First-principles data

Calculations on hexagonal CuCNSe (P6_3mc, no. 186) with PBEsol yield a single-crystal elastic constant C13 of 31.52 GPa, a single-crystal elastic constant C33 of 188.1 GPa, a single-crystal elastic constant C44 of 8.44 GPa, a Poisson's ratio (Voigt–Reuss–Hill average) of 0.359, a longitudinal wave speed cL in a polycrystal of 4.303 km s⁻¹ and a speed of sound (shear waves, polycrystal) of 2.019 km s⁻¹.
Calculations on tetragonal TaPt (P4/nmm, no. 129) with PBEsol yield a single-crystal elastic constant C13 of 192.3 GPa, a single-crystal elastic constant C33 of 373.6 GPa, a single-crystal elastic constant C44 of 134.8 GPa and a Poisson's ratio (Voigt–Reuss–Hill average) of 0.344.
With HSE06, we obtain for trigonal PdCd2 (P-3m1, no. 164) a single-crystal elastic constant C13 of 58.67 GPa, a single-crystal elastic constant C33 of 128.6 GPa, a single-crystal elastic constant C44 of 18.46 GPa, a Poisson's ratio (Voigt–Reuss–Hill average) of 0.395, a longitudinal wave speed cL in a polycrystal of 3.101 km s⁻¹ and a speed of sound (shear waves, polycrystal) of 1.291 km s⁻¹.
Calculations on tetragonal MgZrNi2 (P4/mmm, no. 123) with PBEsol yield a single-crystal elastic constant C13 of 63.84 GPa, a single-crystal elastic constant C33 of 143.7 GPa, a single-crystal elastic constant C44 of 46.72 GPa, a ħω_p (directional average) of 5.303 eV, a Drude plasma frequency for light polarized in the basal plane of 5.227 eV and a Drude plasma energy ħω_p along the c axis of 5.451 eV.
With PBEsol, we obtain for rhombohedral Ca3Zn3BiAs2H3 (R3, no. 146) a single-crystal elastic constant C13 of 25.92 GPa, a single-crystal elastic constant C33 of 67.34 GPa, a single-crystal elastic constant C44 of 35.26 GPa, a Poisson's ratio (Voigt–Reuss–Hill average) of 0.237, a longitudinal wave speed cL in a polycrystal of 4.317 km s⁻¹ and a speed of sound (shear waves, polycrystal) of 2.536 km s⁻¹.
Calculations on SnSi5C6 (P-4m2) with GFN1-xTB (tight binding) yield a single-crystal elastic constant C13 of 135.1 GPa, a single-crystal elastic constant C33 of 302.8 GPa, a single-crystal elastic constant C44 of 147.0 GPa, a Poisson's ratio (Voigt–Reuss–Hill average) of 0.243, a theoretical Vickers hardness (Hv, empirical model) of 18.52 GPa and a longitudinal wave speed cL in a polycrystal of 9.555 km s⁻¹.
Calculations on rhombohedral Na2HfTeO6 (R-3, no. 148) with PBEsol yield a single-crystal elastic constant C13 of 84.72 GPa, a single-crystal elastic constant C33 of 236.2 GPa, a single-crystal elastic constant C44 of 63.74 GPa, a Poisson's ratio (Voigt–Reuss–Hill average) of 0.266, a longitudinal wave speed cL in a polycrystal of 6.242 km s⁻¹ and a speed of sound (shear waves, polycrystal) of 3.522 km s⁻¹.
With PBEsol, we obtain for AuPd2Sn (P4/mmm) a single-crystal elastic constant C13 of 155.1 GPa, a single-crystal elastic constant C33 of 196.1 GPa, a single-crystal elastic constant C44 of 53.07 GPa, a ħω_p (directional average) of 5.411 eV, a Drude plasma frequency for light polarized in the basal plane of 5.265 eV and a Drude plasma energy ħω_p along the c axis of 5.691 eV.
With PBEsol, we obtain for hexagonal magnesium diboride a single-crystal elastic constant C13 of 35.84 GPa, a single-crystal elastic constant C33 of 270.0 GPa, a single-crystal elastic constant C44 of 77.68 GPa, a Poisson's ratio (Voigt–Reuss–Hill average) of 0.181, a longitudinal wave speed cL in a polycrystal of 10.88 km s⁻¹ and a speed of sound (shear waves, polycrystal) of 6.789 km s⁻¹. In experiments on it, the Poisson's ratio is 0.183 (ceramic, resonant ultrasound spectroscopy).
With PBEsol, we obtain for tetragonal Tl2MgGeS4 (I-42m, no. 121) a single-crystal elastic constant C13 of 18.48 GPa, a single-crystal elastic constant C33 of 97.02 GPa, a single-crystal elastic constant C44 of 8.35 GPa, a Poisson's ratio (Voigt–Reuss–Hill average) of 0.331, a longitudinal wave speed cL in a polycrystal of 3.020 km s⁻¹ and a speed of sound (shear waves, polycrystal) of 1.518 km s⁻¹.
With LDA, we obtain for hexagonal RbAgTe (P-6m2, no. 187) a single-crystal elastic constant C13 of 11.78 GPa, a single-crystal elastic constant C33 of 33.98 GPa, a single-crystal elastic constant C44 of 12.44 GPa, a Poisson's ratio (Voigt–Reuss–Hill average) of 0.273, a longitudinal wave speed cL in a polycrystal of 3.162 km s⁻¹ and a speed of sound (shear waves, polycrystal) of 1.767 km s⁻¹.
Calculations on Sr2BaAl (P4mm) with PBEsol yield a single-crystal elastic constant C13 of 12.29 GPa, a single-crystal elastic constant C33 of 20.93 GPa, a single-crystal elastic constant C44 of 13.43 GPa, a Poisson's ratio (Voigt–Reuss–Hill average) of 0.228, a longitudinal wave speed cL in a polycrystal of 3.052 km s⁻¹ and a speed of sound (shear waves, polycrystal) of 1.812 km s⁻¹.
With r²SCAN, we obtain for Eu2PdCuP2 (P-6m2) a single-crystal elastic constant C13 of 47.89 GPa, a single-crystal elastic constant C33 of 108.1 GPa, a single-crystal elastic constant C44 of 44.94 GPa, a max. atomic spin moment ms of 6.766 Bohr magnetons, a Poisson's ratio (Voigt–Reuss–Hill average) of 0.261 and a longitudinal wave speed cL in a polycrystal of 4.488 km s⁻¹.
Calculations on rhombohedral Cd2BiSbO6 (R-3, no. 148) with PBEsol yield a single-crystal elastic constant C13 of 92.09 GPa, a single-crystal elastic constant C33 of 172.1 GPa, a single-crystal elastic constant C44 of 61.85 GPa, a Poisson's ratio (Voigt–Reuss–Hill average) of 0.308, a longitudinal wave speed cL in a polycrystal of 5.322 km s⁻¹ and a speed of sound (shear waves, polycrystal) of 2.802 km s⁻¹.
Calculations on tetragonal TaNiGa (I4mm, no. 107) with HSE06 yield a single-crystal elastic constant C13 of 158.3 GPa, a single-crystal elastic constant C33 of 248.9 GPa, a single-crystal elastic constant C44 of 118.8 GPa, a Poisson's ratio (Voigt–Reuss–Hill average) of 0.314, a longitudinal wave speed cL in a polycrystal of 4.954 km s⁻¹ and a speed of sound (shear waves, polycrystal) of 2.580 km s⁻¹.
Calculations on hexagonal VAuAl (P6_3/mmc, no. 194) with PBEsol (remark: not the ground state) yield a single-crystal elastic constant C13 of 81.80 GPa, a single-crystal elastic constant C33 of 241.3 GPa, a single-crystal elastic constant C44 of 49.52 GPa, a max. atomic spin moment ms of 1.207 Bohr magnetons, a Poisson's ratio (Voigt–Reuss–Hill average) of 0.307 and a longitudinal wave speed cL in a polycrystal of 4.783 km s⁻¹.
Calculations on tetragonal VGeO4 (I-4, no. 82) with PBEsol yield a single-crystal elastic constant C13 of 13.90 GPa, a single-crystal elastic constant C33 of 47.46 GPa, a single-crystal elastic constant C44 of 7.48 GPa, a max. atomic spin moment ms of 0.739 Bohr magnetons, a Poisson's ratio (Voigt–Reuss–Hill average) of 0.240 and a longitudinal wave speed cL in a polycrystal of 3.300 km s⁻¹.
With PBEsol, we obtain for tetragonal Ir2Cu (I4/mmm, no. 139) a single-crystal elastic constant C13 of 205.4 GPa, a single-crystal elastic constant C33 of 327.7 GPa, a single-crystal elastic constant C44 of 148.5 GPa, a ħω_p (directional average) of 5.914 eV, a Drude plasma frequency for light polarized in the basal plane of 5.843 eV and a Drude plasma energy ħω_p along the c axis of 6.054 eV.
Calculations on tetragonal TiRuCu2 (P4/mmm, no. 123) with PBEsol yield a single-crystal elastic constant C13 of 142.4 GPa, a single-crystal elastic constant C33 of 288.9 GPa, a single-crystal elastic constant C44 of 121.2 GPa, a ħω_p (directional average) of 2.668 eV, a Drude plasma frequency for light polarized in the basal plane of 2.558 eV and a Drude plasma energy ħω_p along the c axis of 2.875 eV.
With rVV10, we obtain for tetragonal MgMnSi (P4/nmm, no. 129) (remark: not the ground state) a single-crystal elastic constant C13 of 53.48 GPa, a single-crystal elastic constant C33 of 172.5 GPa, a single-crystal elastic constant C44 of 47.28 GPa, a max. atomic spin moment ms of 1.835 Bohr magnetons and a Poisson's ratio (Voigt–Reuss–Hill average) of 0.263.
With PBEsol, we obtain for rhombohedral ordered In0.2Al0.8N (R-3m, no. 166) a single-crystal elastic constant C13 of 76.69 GPa, a single-crystal elastic constant C33 of 585.3 GPa, a single-crystal elastic constant C44 of 157.3 GPa, a Poisson's ratio (Voigt–Reuss–Hill average) of 0.205, a longitudinal wave speed cL in a polycrystal of 9.491 km s⁻¹ and a speed of sound (shear waves, polycrystal) of 5.781 km s⁻¹.
Calculations on tetragonal Zr2AuAg (P4mm, no. 99) with PBEsol yield a single-crystal elastic constant C13 of 107.0 GPa, a single-crystal elastic constant C33 of 189.8 GPa, a single-crystal elastic constant C44 of 80.65 GPa, a ħω_p (directional average) of 4.421 eV, a Drude plasma frequency for light polarized in the basal plane of 4.529 eV and a Drude plasma energy ħω_p along the c axis of 4.195 eV.
Calculations on rhombohedral ScZn2SbO6 (R3, no. 146) with PBEsol yield a single-crystal elastic constant C13 of 120.5 GPa, a single-crystal elastic constant C33 of 253.0 GPa, a single-crystal elastic constant C44 of 73.98 GPa, a Poisson's ratio (Voigt–Reuss–Hill average) of 0.313, a longitudinal wave speed cL in a polycrystal of 6.948 km s⁻¹ and a speed of sound (shear waves, polycrystal) of 3.622 km s⁻¹.
Calculations on tetragonal PtRh2 (I4/mmm, no. 139) with PBEsol yield a single-crystal elastic constant C13 of 219.4 GPa, a single-crystal elastic constant C33 of 433.9 GPa, a single-crystal elastic constant C44 of 171.1 GPa, a ħω_p (directional average) of 8.655 eV, a Drude plasma frequency for light polarized in the basal plane of 8.860 eV and a Drude plasma energy ħω_p along the c axis of 8.229 eV.